DFT results

| compound | space group | case | theory | remark | result | experiment |
|---|---|---|---|---|---|---|
| Fe6Ga | R-3m | (0001) surface | RPBE | - | RPBE-calculated oxygen adsorption energy ΔE_O* -0.28 eV | - |
| CaIn2S4 | Imma | - | r2SCAN meta-GGA | - | shear modulus 23 GPa; Young's modulus E 62 GPa | - |
| Zn8GaSi7Sb16 | I-4 | (211) surface | r2SCAN meta-GGA | - | surface formation energy 0.71 J/m2 | - |
| CaMgPd(100) slab | No. 62 | - | r2SCAN meta-GGA | - | surface formation energy 0.90 J/m2 | - |
| Lu4Hf3O12(10-4) slab | No. 2 | - | r2SCAN meta-GGA | - | surface formation energy 1.12 J/m2 | - |
| MgZn7Ni8O16 | R-3m | - | r²SCAN+U | - | net magnetic moment μ 0.00 Bohr magnetons per atom | - |
| Ba3Sr4O7 | R-3m | - | r2SCAN meta-GGA | - | ρ_calc 5.50 g cm⁻³; signed distance to the hull of all other phases (positive above) 22 meV atom⁻¹; cohesive energy 5.23 eV per atom | - |
| Li3Sr2Ge5 | Ibam | - | r2SCAN meta-GGA | - | ρ_calc 4.49 g cm⁻³; signed distance to the hull of all other phases (positive above) 95 meV atom⁻¹; cohesive energy 3.22 eV per atom; Fermi-level density of states 0.16 per eV per atom | - |
| LiScSi2O6 | C2/c | (100) surface | r2SCAN meta-GGA | - | surface formation energy 1.15 J/m2 | - |
| InGa3N4 | No. 8 | - | HSE06 hybrid DFT | - | calculated energy band gap 2.22 eV | InGa3N4 (alloy, P63mc): band gap 2.55 eV (film, 105 nm, 295 K, optical transmission) |
| A15 V3As | Pm-3n | (310) surface | DFT (PBEsol) | - | work function 4.11 eV | - |
| CeZr11O24(001) slab | No. 8 | on: cation | r2SCAN meta-GGA | - | E_ad of NH3 on a metal(loid) cation -1.23 eV | - |
| LiBa4CuO4(CO3)2 | No. 121 | - | r²SCAN+U | - | calculated direct band gap 2.03 eV | - |
| LaYO2(O2) | Cm | Sr on La's site | the study of a defect (r²SCAN, against HSE06's band edges, with one trapped carrier's self-interaction removed) | - | energy of formation of the defect with the Fermi energy at the gap centre, in the growth limit that favours it -1.08 eV | - |
| Mn2Pd4AlSn | R-3m | - | r2SCAN meta-GGA | - | net magnetic moment μ 1.11 Bohr magnetons per atom | - |
| Ga2S3 | No. 166 | - | HSE06+D3 | - | calculated energy band gap 0.86 eV | Ga2S3 (Cc): band gap 2.8 eV |
| BaTi4O9 | Pmmn | neutral O vacancy, O-rich | r2SCAN meta-GGA | - | formation enthalpy 5.48 eV | - |
| cuspidine-type Gd4Ga2O9 | - | - | r2SCAN meta-GGA | - | cell volume per atom 14.5 Å^3/atom | - |
| Fe6Ge2B | No. 189 | - | r2SCAN meta-GGA | - | ρ_calc 7.97 g cm⁻³; signed distance to the hull of all other phases (positive above) 22 meV atom⁻¹; cohesive energy 4.76 eV per atom; Fermi-level density of states 0.50 per eV per atom | - |
| CaNb15C8 | No. 8 | - | r2SCAN meta-GGA | - | net magnetic moment μ 0.00 Bohr magnetons per atom | - |
| InGaTeSe | P-6m2 | - | r2SCAN meta-GGA | - | shear modulus 12 GPa; Young's modulus E 29 GPa | - |
| Ba2YCoO5 | No. 14 | - | r2SCAN meta-GGA | - | formation energy -2.75 eV per atom | - |
| Ga2SiTe | I-42d | (110) surface | r2SCAN meta-GGA | on (110), nearest to Ga and Si | H2 dissociation barrier starting from the gas-phase molecule at the r2SCAN level 0.666 eV; E_TS(H2 dissociation, r²SCAN) 0.67 eV | - |
| Zr2O | P312 | (11-22) surface | r2SCAN meta-GGA | on (11−22), with the saddle 0.37 eV below the gas | H2 dissociation barrier starting from the gas-phase molecule at the r2SCAN level 0 eV | - |